Simulation summary

[r2SCAN meta-GGA] cesium silver chloride CsAgCl2 [P4/mbm]: electronic permittivity by r2SCAN = 2.99
[DD-r2SCANH] MgF2·5H2O [C2/c]: excess of the least direct gap over the band gap by DD-r2SCANH = 0.06 eV
[DFT (PBE)] manganese beryllium boride MnBeB [P-62m]: formation energy = -0.4 eV/atom
[r2SCAN+U] Co4F15 [P1]: density = 3.16 g/cm³, energy above competing phases = 85 meV/atom
[r2SCAN meta-GGA] cobalt manganese sulfide Co2MnS4 [Fd-3m]: net magnetic moment = 0.0 μB/atom
[r2SCAN+rVV10] NH4VCl3 [C222_1]: density = 2.46 g/cm³, energy above competing phases = 15 meV/atom, cohesive energy = 3.61 eV/atom
[r2SCAN+rVV10] hafnium germanide HfGe [Fm-3m]: net magnetic moment = 0.0 μB/atom
[r2SCANh] Hg3(BO3)2 [R-3c]: calculated band gap = 3.9 eV
[r2SCAN meta-GGA] sodium iron sulfide Na5FeS4 [P2_1/m]: net magnetic moment = 0.0 μB/atom
[r2SCAN meta-GGA] tungsten rhenium oxide WRe2O6 [Pbcn]: largest atomic moment = 0.36 μB, magnetisation = 0.00 T, size of the spin polarisation at Fermi level = 0.0 %, lead of parallel spins over the best other order = -18 meV per magnetic atom
[r2SCAN+rVV10] Si3As4Te3 [R3m]: density = 3.80 g/cm³, energy above competing phases = 130 meV/atom, cohesive energy = 3.38 eV/atom
[r2SCAN meta-GGA] lithium rhodium hydride Li3RhH4 [Cmcm]: electronic permittivity by r2SCAN = 13.76
[diffusion Monte Carlo on cohesion (with LDA's fixed nodes)] calcium yttrium beryllium nitride Ca2Y2BeN4 [I4/mmm]: cohesive energy by diffusion Monte Carlo = 5.29 eV per atom
[DFT (PBE)] Ta2MnB2 [P4/mbm]: largest atomic moment = 0.62 μB, magnetisation = 0.00 T, size of the spin polarisation at Fermi level = 0.0 %, lead of parallel spins over the best other order = -1 meV per magnetic atom
[r2SCAN+rVV10] cesium bismuth chloride Cs3BiCl6 [I4/m]: formation energy = -1.9 eV/atom
[DFT (PBE)] intermetallic Ti4Nb3Sn [P4/mmm]: density = 6.88 g/cm³, cohesive energy = 5.77 eV/atom, states at Fermi level = 1.24 per eV per atom
[DFT (PBE)] Na2ZnSn5 [I-42d]: density = 4.92 g/cm³, energy above competing phases = 12 meV/atom, cohesive energy = 2.49 eV/atom, states at Fermi level = 0.05 per eV per atom
[G₀W₀@r2SCAN] Zr2IBr3 [P21/m], start: r²SCAN: least direct gap by G0W0 from r2SCAN = 0.99 eV, excess of the least direct gap over the band gap by G0W0 from r2SCAN = 0.03 eV
[DFT (PBE)] intermetallic TiW3 [Fm-3m]: volume = 16 Å³/atom
[r2SCAN+U] BiCrO3 [Pnma]: formation energy = -1.9 eV/atom
[diffusion Monte Carlo on cohesion (with LDA's fixed nodes)] AlSeCl7 [P1]: cohesive energy by diffusion Monte Carlo = 2.76 eV per atom
[DFT (PBE)] KMnBr2Cl2 [R-3]: formation energy = -1.2 eV/atom
[r2SCAN meta-GGA] intermetallic LiMnPdSn [F-43m]: density = 7.44 g/cm³, energy above competing phases = -38 meV/atom, cohesive energy = 3.53 eV/atom, states at Fermi level = 0.24 per eV per atom
[r2SCAN+rVV10] MnGaSb2O6 [P-1]: density = 5.24 g/cm³, energy above competing phases = 41 meV/atom, cohesive energy = 4.67 eV/atom
[r2SCAN meta-GGA] yttrium nickel zinc silicide Y3Ni2Zn2Si4 [C2/m]: volume = 17 Å³/atom
[DFT (PBE)] NbFe6Ge4Si2 [P6/mmm]: formation energy = -0.3 eV/atom
[DFT (PBEsol)] intermetallic PtBe2 [Fddd], compare: mixture: band gap in PBEsol = 0.00 eV
[r2SCAN meta-GGA] lithium magnesium fluoride Li7Mg2F11 [P1]: formation energy = -3.3 eV/atom
[HSEsol] rubidium gold arsenide Rb2AuAs [Cmcm]: calculated least direct gap = 1.47 eV, density = 5.74 g/cm³, energy above competing phases = -46 meV/atom
[r2SCAN meta-GGA] potassium iridium hydride K2IrH6 [Fm-3m]: largest atomic moment = 0.42 μB, magnetisation = 0.09 T, lead of parallel spins over the best other order = 0.0 meV per magnetic atom
[HSE06 hybrid DFT] strontium calcium oxide Sr4CaO5 [I4/m]: volume = 16 Å³/atom
[DFT (PBE)] D019 Fe3Ge [P6_3/mmc]: volume = 12 Å³/atom; vs experiment: volume = 12.21 Å³/atom (diffraction)